First-principles data

crystal  space group  case  experimental value  theory  remark  result
tetragonal NiCu₂Zn₃  P4/mmm  (110) surface, slab thickness = 7.5 Å  -  DFT (PBEsol)  doubtful  density of states within about 0.2 eV of the Fermi level 0.480 states/eV per atom
ScPdP  P-62m  (10-10) surface, 22.6 Å film  -  HSE06 hybrid DFT  doubtful: it includes the strain energy of another functional's geometry  surface energy 1.77 J/m²
tetragonal ZrRh₅In₄  P4/mmm  (110) surface, slab thickness = 4.6 Å  -  DFT (PBEsol)  -  work function 4.48 eV
cubic Sc₂PdAg  Fm3̄m  -  -  AM05  -  lowest optical phonon at the zone centre (negative if imaginary) 85.13 cm⁻¹
rhombohedral Hf₂Ta₃V₂C₇  R3m  -  -  PET-OMat-S (machine-learned potential)  -  shear modulus (Hill average) 185.1 GPa; Young's modulus (Hill average) 452.8 GPa; elastic constant C11 507.6 GPa; elastic constant C12 145.4 GPa; elastic constant C13 166.6 GPa; elastic constant C33 482.5 GPa
trigonal Mg₂Al₂S₂Se₃  P3̄m1  -  -  r2SCAN+rVV10  -  hole mass (harmonic mean over directions) 0.581 m_e
tetragonal FeCoPdNi  P4mm  neutral Co on the Pd site (Co_Pd), 32 atoms per supercell, pure elements as reference  -  DFT (PBEsol)  -  formation energy -0.03 eV
HfTi7C2N2  Pmm2  P substituting for C (site 2 of 2), 1 in 8  -  r2SCAN-L  -  density of states within about 0.4 eV of the Fermi level 0.569 states/eV per atom
KGdS2  R-3m  (11-20) surface, 6.1 Å film  -  DFT (PBEsol)  -  mean distance to the nearest neighbour 2.770 Å; distance between the film's outermost nuclei 4.385 Å; shortest distance between two atoms 2.601 Å
monoclinic Cu₂SiSe₃  Cc  -  a = 6.669, b = 11.797, c = 6.633 Å (single crystal, single-crystal X-ray diffraction, on the paper's own axes), density 5.237 g/cm³ (β, monoclinic, X-ray density)  r2SCAN meta-GGA  -  lattice constant a 6.676 Å; lattice constant b 11.73 Å; lattice constant c 6.681 Å; density 5.250 g/cm³; mean distance to the nearest neighbour 2.322 Å; β of the conventional cell 108.5 °
monoclinic Tl₃In₂I₅  C2/m  -  -  r2SCAN meta-GGA  doubtful  mean electron effective mass 0.30 electron masses
Sn₃S₂Se₄  -  neutral Se on the Sn site (Se_Sn) (next to 4 S and 2 Se) in a sheet, supercell of 27 atoms  -  DFT (PBEsol)  -  height between the outermost atoms 3.257 Å; mean outward shift of the defect site's first shell of neighbours -0.037 Å; largest shift of a host atom 0.044 Å
cubic MgCuP  F4̄3m  neutral Cu on the Mg site (Cu_Mg), supercell of 24 atoms  -  DD-r2SCANH  -  calculated widest gap near the Fermi level 1.051 eV; calculated gap between filled and empty levels 0.000 eV
In2Al5As7  R3m  Hg substituting for In (site 1 of 2), 1 in 6  -  HSE06 hybrid DFT  -  calculated widest gap near the Fermi level 1.290 eV; calculated gap between filled and empty levels 0.000 eV
LaScZn2  P4/mmm  neutral O interstitial, 32-atom cell  -  r2SCAN meta-GGA  -  largest shift of a host atom 0.101 Å
delafossite AgAlO2  R-3m  V substituting for Ag, 1 in 7  undoped AgAlO2 (3-layer polytype, R-3m): band gap 3.2 eV (powder, diffuse reflectance)  DSH  doubtful  calculated widest gap near the Fermi level 1.211 eV
tetragonal Co₂Zn₂Ga  P4/mbm  -  -  HSE06 hybrid DFT  -  density of states within about 0.2 eV of the Fermi level 0.242 states/eV per atom
TaW2Mo  F-43m  (110) surface, 6.7 Å film  -  HISS+SOC  -  density of states within about 0.2 eV of the Fermi level 0.625 states/eV per atom
tetragonal La₂AuAl₇  P4mm  Ga on the Al site (Ga_Al) (site 2 of 5), 1-in-28 replacement  -  PET-OMAD-S (machine-learned potential)  -  substitution energy -0.48 eV
rhombohedral BaCu₂In  R3̄m  (112̄0) surface, slab thickness = 4.5 Å  -  rev-vdW-DF2  doubtful: it includes the strain energy of another functional's geometry  surface energy 0.77 J/m²
trigonal Ca₃Mg₂Au₃  P3̄1m  -  -  r2SCAN meta-GGA  -  density of states within about 0.4 eV of the Fermi level 0.514 states/eV per atom
Hf2Se  -  (0001) film, about 12 Å thick, with Zr for the outermost Hf  -  HSE06 hybrid DFT  -  density of states within about 0.2 eV of the Fermi level 0.909 states/eV per atom
hexagonal V₃Zn₃Al  P6₃/m  -  -  PET-OMAD-S (machine-learned potential)  -  lowest optical phonon at the zone centre (negative if imaginary) 80.01 cm⁻¹
monoclinic MgC₂O₄  P2₁/c  neutral vacant O site (Va_O) (3-fold site), 28 atoms per supercell, pure elements as reference  -  DFT (PBEsol)  -  formation energy 5.47 eV
tetragonal Cd₅STe₄  I4̄m2  (100) surface, slab thickness = 9.0 Å  -  HSE06 hybrid DFT  -  ionization potential 5.79 eV
CdI2-type SiS₂  -  Br on the S site (Br_S), 1-in-36 replacement  -  HSE06+D3(BJ)  doubtful: it includes the strain energy of another functional's geometry  substitution energy 1.01 eV
body-centered cubic Au  -  substitutional As (As_Au), 1-in-32 replacement  -  MACE-MPA-0 (machine-learned potential)  -  substitution energy 0.64 eV
α-MgCl₂  R3̄m  -  band gap 9.2 eV  HSE06+D3  -  calculated smallest direct gap 7.050 eV
CoRuNi4Cu6  Cm  -  -  DFT (PBEsol)  -  formation energy 0.08 eV per atom
triclinic Rb₂Sb₂SSe₃  P1  Bi on the Se site (Bi_Se) (site 2 of 3), 1-in-12 replacement  -  HSE06 hybrid DFT  -  lattice constant a 6.978 Å; lattice constant b 6.952 Å; lattice constant c 7.224 Å; mean distance from the doped site to its 2 nearest neighbours 2.932 Å; change in volume per atom 2.310 %
trigonal GaAl₃N₂P₂  P3m1  (112̄0) surface, slab thickness = 7.0 Å  -  HISS  -  electron affinity 3.27 eV
TaRuFeAl  F-43m  (110) surface, 4.2 Å film  -  r2SCAN+rVV10  -  net magnetic moment 0.43 μB per atom